According to DFT-PBEsol, a sheet of SnPtS2Se2 (+2% uniaxial strain in its plane, at right angles to a shortest lattice vector) has a hole mass (harmonic mean over directions) of 0.392 m_e, an energy relative to the unstrained cell of 3.305 meV/atom and a uniaxial stress, positive in tension of 1.439 N/m.
At the DFT-PBEsol level, NbAg (space group Pm$\bar{3}$m) shows a calculated band gap of 0.00 eV.
According to MACE-MPA-0 (machine-learned potential), Hf4AuAgAl6 (space group C2/m) (+2% biaxial strain in the (001) plane) has an energy relative to the unstrained cell of 11.55 meV/atom and a mean in-plane stress, positive in tension of 5.038 GPa.
At the EAM (force field) level, ordered W$_{0.6}$Mo$_{0.4}$ (space group C2/m) (-1.6% biaxial strain in the (001) plane) shows an energy relative to the unstrained cell of 13.63 meV/atom and a mean in-plane stress, positive in tension of -8.719 GPa.
At the DFT-PBEsol level, Rb$_{3}$As$_{5}$O$_{9}$ (space group P31m) (on the lattice of Cs3As5O9) shows a mean distance to the nearest neighbour of 1.943 Å and a mean distance from the Rb site to its 7 nearest neighbours of 3.141 Å.
According to DFT-PBEsol, NbW3 (space group Cmmm) (+1.5% biaxial strain in the (001) plane) has a density of states within about 0.2 eV of the Fermi level of 0.406 states/eV per atom, an energy relative to the unstrained cell of 9.793 meV/atom and a mean in-plane stress, positive in tension of 6.672 GPa.
At the DFT-PBEsol level, TaIrO$_{4}$ (space group Pmn2$_{1}$) shows a density of states within about 0.4 eV of the Fermi level of 0.352 states/eV per atom.
At the DFT (r2SCAN) level, TiNb$_{2}$N$_{3}$ (space group C2/c) shows an energy of formation of -1.41 eV per atom.
At the PBE+D3(BJ) level, WS$_{2}$ (space group P6$_{3}$/mmc) (-3% biaxial strain in the (0001) plane, other dimensions held) shows a lowest optical phonon at the zone centre (negative if imaginary) of 33.54 cm⁻¹, a mean electronic relative permittivity of 11.77 and a long-wavelength refractive index (mean over directions) of 3.431. As measured, unstrained WS2 (3R, R3m) has an electronic permittivity of 6.8 (along c, from reflectance at 0.83 um, at liquid-nitrogen temperature). As measured, unstrained WS2 (P63/mmc) has a refractive index of 3.75 (at 1550 nm, in the basal plane, spectroscopic ellipsometry).
According to revPBE, Nb3RuN4 (space group P3m1) has a density of states within about 0.2 eV of the Fermi level of 0.428 states/eV per atom.
At the MACE-MPA-0 (machine-learned potential) level, ordered MnSe$_{0.5}$Te$_{0.5}$ (space group P$\bar{4}$m2) (remark: not the ground state) shows a bulk modulus of 42 GPa.
At the DFT-PBE level, a sheet of CrPTe4 shows a work function of 4.82 eV.
At the DFT-PBEsol level, Li$_{3}$Co$_{2}$NiO$_{6}$ (space group C2/m) shows a net moment of 0.08 μB per atom.
According to DFT-PBE, RbC$_{8}$ (space group P6/mmm) (+3% biaxial strain in the (0001) plane) has a calculated band gap of 0.00 eV. Experimentally, unstrained RbC8 (Fddd) has a band gap of 0 eV (a metal, no gap).
According to PBE+D3(BJ), AgAuS (space group Fddd) has a calculated smallest direct gap of 1.084 eV.
According to DFT (LDA), Ta$_{4}$N$_{5}$ (space group I4/m) has a density of states within about 0.2 eV of the Fermi level of 0.177 states/eV per atom.
At the DFT (LDA) level, CdSnS$_{3}$ (space group R$\bar{3}$) shows an energy of formation of -0.54 eV per atom.
At the DFT (LDA) level, CrCl$_{3}$ (space group R$\bar{3}$) (on the lattice of CrBr3) shows a largest spin moment on one atom of 3.226 μB. In experiments on unstrained CrCl3 (hexagonal), the ordered moment is 2.7 μB (for Cr, neutron diffraction).
At the DFT-PBEsol level, Cd$_{3}$SeTe$_{2}$ (space group Imm2) (+3.6% shear strain between [010] and [100]) shows a mean distance to the nearest neighbour of 2.690 Å, a shortest distance from Cd to its first shell of neighbours of 2.634 Å and a longest distance from Cd to its first shell of neighbours of 2.803 Å.
At the B3LYP level, ordered LiCl$_{0.5}$Br$_{0.5}$ (space group P3m1) (-1% biaxial strain in the (0001) plane) shows a calculated smallest direct gap of 6.769 eV.
According to GFN1-xTB (tight binding), ordered Sn$_{0.125}$Si$_{0.375}$Ge$_{0.5}$ (space group I$\bar{4}$2m) (+1.2% shear strain between [001] and [110]) (remark: without LO-TO splitting) has a top optical phonon of 353 cm⁻¹.
At the DFT-PBEsol level, a sheet of VReS2Se2 shows a mean distance to the nearest neighbour of 2.378 Å, a height between the outermost atoms of 3.156 Å, a lattice constant a of 3.151 Å, a lattice constant b of 5.476 Å and a mean distance from the V site to its 6 nearest neighbours of 2.395 Å.
At the DFT-PBE level, Y$_{2}$RhZn (space group P4/mmm) (+1.5% biaxial strain in the (001) plane) (remark: doubtful) shows a density of states within about 0.2 eV of the Fermi level of 0.733 states/eV per atom and a mean Fermi velocity of 4.401 10⁵ m/s.
According to vdW-DF-cx, La2FeAlO6 (space group R-3) (remark: doubtful: it includes the strain energy of another functional's geometry) has an energy of formation of -3.00 eV per atom.